{"formula": "rhombohedral Ta4OsFe2Ir", "sg": "R-3m", "xc": "PET-OMat-S (machine-learned potential)", "enthalpy of formation [eV/atom]": -0.3}
{"formula": "fcc Ir", "sg": "Fm-3m", "xc": "LDA", "c44 [GPa]": 292.3, "observed": "C44 270 GPa (0 K)"}
{"formula": "orthorhombic HfWTi2O8", "sg": "Cmm2", "xc": "SCAN", "largest on-site spin moment [Bohr magnetons]": 0.874}
{"formula": "orthorhombic TaMnB2", "sg": "Amm2", "case": "(010)-plane biaxial strain: +1.5%, cell clamped out of plane", "xc": "GGA-PBEsol", "magnetization M [μB per atom]": 0.5}
{"formula": "alpha-quartz SiO2", "sg": "P3121", "case": "-1.2% equibiaxial strain in (0001)", "xc": "GGA-PBEsol", "mean atomic volume [Å3/atom]": 13, "observed": "unstrained SiO2 (P3221): volume 12.58 Å³/atom (298 K, diffraction)"}
{"formula": "MgCdZn4O6", "sg": "Cm", "case": "-2.4% uniaxial strain along [010], other dimensions held", "xc": "GGA-PBE", "theoretical minimum vertical band gap [eV]": 0.755}
{"formula": "orthorhombic ordered W0.75Mo0.25Se2", "sg": "Imm2", "xc": "PBE+D3(BJ)", "remark": "doubtful", "CBM effective mass [m_0]": 0.48}
{"formula": "A15 Mo3Os", "sg": "Pm-3n", "xc": "GGA-PBE", "wavenumber of the lowest-lying optical phonon at the Brillouin zone centre (negative if imaginary) [cm⁻¹]": 90.80}
{"formula": "Ga7P6As", "sg": "Imm2", "case": "+2% uniaxial strain along [100]", "xc": "MACE-MPA-0 (machine-learned potential)", "E_strained − E_unstrained [meV per atom]": 2.843, "stress along the uniaxial loading direction (positive for tension) [GPa]": 2.122}
{"formula": "Ga3V3N8", "sg": "P-6", "case": "-0.8% uniaxial strain along [11-20]", "xc": "MACE-MPA-0 (machine-learned potential)", "mean atomic volume [Å3/atom]": 13}
{"formula": "tetragonal KNiPS4", "sg": "P42/mnm", "case": "(001)-plane biaxial strain: +3%, cell clamped out of plane", "xc": "HSEsol", "theoretical VBM–CBM gap [eV]": 2.8}
{"formula": "orthorhombic KScNiF6", "sg": "Imma", "xc": "r²SCAN", "largest on-site spin moment [Bohr magnetons]": 1.760}
{"formula": "tetragonal ordered Cs0.5Na0.5Au", "sg": "P4/mmm", "xc": "PBEsol+D3(BJ)", "remark": "doubtful: it includes the strain energy of another functional's geometry", "enthalpy of formation [eV/atom]": -0.1}
{"formula": "cubic Ba2CaMoO6", "sg": "Fm-3m", "case": "+3% equibiaxial strain in (001)", "xc": "GGA-PBE", "mean atomic volume [Å3/atom]": 16, "observed": "unstrained Ba2CaMoO6 (Fm-3m): volume 14.71 Å³/atom (diffraction)"}
{"formula": "orthorhombic Co2NiRh2CuAl6", "sg": "Pmm2", "xc": "r²SCAN", "remark": "doubtful: it includes the strain energy of another functional's geometry", "enthalpy of formation [eV/atom]": -0.7}
{"formula": "monoclinic ZrVMoSi6", "sg": "P2", "case": "+1.6% equibiaxial strain in (001)", "xc": "PET-MAD-S 1.6 (machine-learned potential)", "mean atomic volume [Å3/atom]": 14}